* Ge2CO2 in I-4m2, +1% biaxial strain in the (001) plane, other dimensions held: SevenNet-l3i5+D3(BJ) (machine-learned potential) (remark: doubtful: it relaxed to a cell whose proportions differ from the given one's by over 8%; without LO-TO splitting) maximum zone-center phonon frequency (no LO-TO splitting) 685 1/cm
* ordered Ga0.5Al0.5N in P3m1: PBEsol (remark: without LO-TO splitting) maximum zone-center phonon frequency (no LO-TO splitting) 700 1/cm
* MgSiNSb in P3m1, +2% uniaxial strain along [0001]: RPBE (remark: without LO-TO splitting) maximum zone-center phonon frequency (no LO-TO splitting) 820 1/cm
* InAlO3 in P63/mmc, on the lattice of InGaO3: PBE (remark: without LO-TO splitting) maximum zone-center phonon frequency (no LO-TO splitting) 674 1/cm
* hexagonal close-packed Ti: PBE (remark: without LO-TO splitting) maximum zone-center phonon frequency (no LO-TO splitting) 179 1/cm
* MoS2, isolated sheet, +2% uniaxial strain along a shortest lattice vector: GFN1-xTB (tight binding) (remark: without LO-TO splitting) maximum zone-center phonon frequency (no LO-TO splitting) 405 1/cm
* NaAuSe in P4/nmm: LDA (remark: without LO-TO splitting) maximum zone-center phonon frequency (no LO-TO splitting) 220 1/cm
* HgPbTe2 in P-4m2: LDA (remark: without LO-TO splitting) maximum zone-center phonon frequency (no LO-TO splitting) 121 1/cm
* AuAlS2 in P63/mmc: SevenNet-0 (machine-learned potential) (remark: without LO-TO splitting) maximum zone-center phonon frequency (no LO-TO splitting) 377 1/cm
* ordered Zn0.5Hg0.5S in P-4m2: PBEsol (remark: without LO-TO splitting) maximum zone-center phonon frequency (no LO-TO splitting) 299 1/cm
* KCaCO3F in P-6m2: PBE (remark: without LO-TO splitting) maximum zone-center phonon frequency (no LO-TO splitting) 1430 1/cm
* In2NP in P-4m2: MACE-MPA-0 (machine-learned potential) (remark: without LO-TO splitting) maximum zone-center phonon frequency (no LO-TO splitting) 403 1/cm
* Sr2NbPbO6 in P4/mmm: MACE-MPA-0 (machine-learned potential) (remark: without LO-TO splitting) maximum zone-center phonon frequency (no LO-TO splitting) 620 1/cm
* Sn3S2Te in P-3m1, on the lattice of Pb3S2Te: LDA (remark: without LO-TO splitting) maximum zone-center phonon frequency (no LO-TO splitting) 207 1/cm
* KTaO3 in Pm-3m, -1% biaxial strain in the (001) plane: PBE (remark: without LO-TO splitting) maximum zone-center phonon frequency (no LO-TO splitting) 539 1/cm [experiment: unstrained KTaO3 (Pm-3m): highest zone-centre phonon = 546 cm⁻¹ (single crystal, 300 K, hyper-Raman scattering)]
* GeSi13 in R3m: Tersoff (force field) (remark: without LO-TO splitting) maximum zone-center phonon frequency (no LO-TO splitting) 533 1/cm
* Li2HOI in Pnma: PBEsol (remark: without LO-TO splitting) maximum zone-center phonon frequency (no LO-TO splitting) 3499 1/cm
* KHgAs in P63mc: AM05 (remark: without LO-TO splitting) maximum zone-center phonon frequency (no LO-TO splitting) 162 1/cm
* ZrCl4 in P2/c, -2.4% biaxial strain in the (010) plane: PBE+D3(BJ) (remark: without LO-TO splitting) maximum zone-center phonon frequency (no LO-TO splitting) 401 1/cm
* ordered Si0.1875Ge0.8125 in P3m1: PBE (remark: without LO-TO splitting) maximum zone-center phonon frequency (no LO-TO splitting) 381 1/cm
* MoPdSi2 in P21: PET-OMat-S (machine-learned potential) (remark: without LO-TO splitting) maximum zone-center phonon frequency (no LO-TO splitting) 396 1/cm
* ordered Cd0.25Zn0.75Te in Cm: PBEsol (remark: without LO-TO splitting) maximum zone-center phonon frequency (no LO-TO splitting) 181 1/cm
* WSSe in P-6m2, at 1.5 GPa: PBE+D3(BJ) (remark: without LO-TO splitting) maximum zone-center phonon frequency (no LO-TO splitting) 432 1/cm [experiment: WSSe (Janus 2H-type monolayer, P3m1): highest zone-centre phonon = 420 cm⁻¹ (monolayer, 298 K, Raman)]
* h-MgO: PBE+D3(BJ) (remark: without LO-TO splitting) maximum zone-center phonon frequency (no LO-TO splitting) 547 1/cm [experiment: MgO (rocksalt, Fm-3m): highest zone-centre phonon = 401 cm⁻¹ (powder, IR absorption)]
* Fe2Co2PtNi7 in Pmm2: EAM (force field) (remark: without LO-TO splitting) maximum zone-center phonon frequency (no LO-TO splitting) 309 1/cm
* α-GeTe in R3m, -1.6% biaxial strain in the (11-20) plane: PBEsol (remark: without LO-TO splitting) maximum zone-center phonon frequency (no LO-TO splitting) 116 1/cm [experiment: unstrained GeTe (rhombohedral ferroelectric, R3m): highest zone-centre phonon = 127 cm⁻¹ (Raman scattering)]
* YAs3O8 in Cm: MACE-MPA-0 (machine-learned potential) (remark: without LO-TO splitting) maximum zone-center phonon frequency (no LO-TO splitting) 715 1/cm
* Cd3SSeTe in P3m1: SevenNet-0 (machine-learned potential) (remark: without LO-TO splitting) maximum zone-center phonon frequency (no LO-TO splitting) 204 1/cm
* ordered Sr0.5Ca0.5O in R-3m: rigid-ion Morse (force field) (remark: without LO-TO splitting) maximum zone-center phonon frequency (no LO-TO splitting) 509 1/cm
* CaAgAs in P63/mmc, on the lattice of CaAuAs: PBEsol (remark: without LO-TO splitting) maximum zone-center phonon frequency (no LO-TO splitting) 224 1/cm
* ordered Si0.5Ge0.5 in P-3m1, +2.4% biaxial strain in the (11-20) plane: LDA (remark: without LO-TO splitting) maximum zone-center phonon frequency (no LO-TO splitting) 472 1/cm [experiment: Si0.5Ge0.5 (diamond-type random alloy, Fd-3m): highest zone-centre phonon = 490 cm⁻¹ (film, 300 K, Raman scattering)]
* CaTiO3 in R3m, on the lattice of SrTiO3: PBEsol (remark: without LO-TO splitting) maximum zone-center phonon frequency (no LO-TO splitting) 598 1/cm